Computed values

Task: estimate the GW (G₀W₀@PBE) result for LaAuO<sub>2</sub> (R-3m, No. 166) (pressure: 10 GPa).
Answer: calculated min. direct gap 3.211 eV

Q: What does DFT-PBEsol give for Sr<sub>2</sub>Fe<sub>2</sub>O<sub>5</sub> (P4/mmm, No. 123) (antiferromagnetic order between adjacent (100) planes)?
A: The mean density of states in a window of roughly ±0.2 eV centred on E<sub>F</sub> is 0.285 states/eV per atom, the spin polarisation near the Fermi level is -54.23 % and the largest atomic spin magnetic moment is 4.085 μB.
As measured, Sr2Fe2O5 (Pnma) has an ordered moment of 4.5 μB (for Fe, 77 K).

Task: estimate the DFT (LDA) result for AlP<sub>2</sub>N<sub>3</sub> (P3m1, No. 156).
Answer: mean density of states in a window of roughly ±0.4 eV centred on E<sub>F</sub> 0.132 states/eV per atom

Q: What does r2SCAN+rVV10 give for 3R-WSe2 (R3m) (at 3 GPa)?
A: The calculated min. direct gap is 1.891 eV.
When WSe2 (P63/mmc) at ambient pressure is measured, the smallest direct gap is 1.62 eV (300 K, piezoreflectance).

Task: estimate the EAM (force field) result for TiMo6 (Fmmm) (-1.6% biaxial strain in the (010) plane).
Answer: volume per atom 15.6 Å3/atom

Q: What does DFT-r2SCAN give for Sn<sub>3</sub>SSe<sub>5</sub> (P3m1, No. 156)?
A: The effective mass of electrons is 0.31 m0.

Q: What does PBE+D3(BJ) give for Sb<sub>2</sub>Se<sub>2</sub>Te (R-3m, No. 166) (-0.5% [1-100] uniaxial strain)?
A: The lowest zone-centre optic mode frequency (negative when imaginary) is 58.17 cm-1.

Task: estimate the LDA+SOC result for ordered Hg<sub>0.8</sub>Mg<sub>0.2</sub>Se<sub>0.2</sub>Te<sub>0.8</sub> (R3m, No. 160) (remark: doubtful: it includes the strain energy of another functional's geometry).
Answer: heat of formation -0.28 eV atom⁻¹

Q: What does DFT-r2SCAN give for a two-dimensional crystal of HfSSe (under an in-plane biaxial strain of +2.4%)?
A: The ionization potential (IP) is 6.36 eV.

Task: estimate the DFT-PBEsol result for Pt<sub>2</sub>In<sub>3</sub> (P-3m1, No. 164).
Answer: mean density of states in a window of roughly ±0.2 eV centred on E<sub>F</sub> 0.226 states/eV per atom, isotropically averaged Drude plasma energy 5.230 eV, bare in-plane plasma frequency ω<sub>p</sub>,ab 5.711 eV, Drude ħω_p (c-axis component) 4.100 eV, ρ<sub>0λ</sub> averaged over transport directions 18.37 10⁻¹⁶ Ω m² and product of resistivity and electron mean free path in the ab plane 15.67 10⁻¹⁶ Ω m²

Task: estimate the DFT (LDA) result for ordered In<sub>0.2</sub>Ga<sub>0.8</sub>N (R3m, No. 160) ((0001) plane strained biaxially by +1.5%).
Answer: volume per atom 12.1 Å3/atom

Q: What does rVV10 give for PtReS4 (P2/m)?
A: The mean density of states in a window of roughly ±0.2 eV centred on E<sub>F</sub> is 0.550 states/eV per atom.

Q: What does DFT-PBE give for W2IrAg (Pmm2)?
A: The bulk elastic modulus is 266 GPa.

Task: estimate the PW91 result for PbHgS<sub>2</sub> (R-3m, No. 166) (remark: doubtful: the gap is so narrow that the bands may be crossed or inverted).
Answer: calculated min. direct gap 0.875 eV

Q: What does MACE-MPA-0 (machine-learned potential) give for hexagonal GeSb4Te7 (P-3m1) (remark: doubtful: it includes the strain energy of another functional's geometry)?
A: The heat of formation is -0.15 eV atom⁻¹.
Experiment gives GeSb4Te7 (P-3m1) a formation enthalpy of -135.32 kJ/mol, or -0.11687 eV/atom (layered tetradymite-like, 298 K, silver-saturated, extrapolated from 455-505 K, EMF of galvanic cells).

Q: What does PBE+U give for Y3CrO6 (Cmc21)?
A: The unit-cell edge length a is 8.936 Å, the unit-cell parameter b is 10.90 Å and the unit-cell parameter c is 5.480 Å.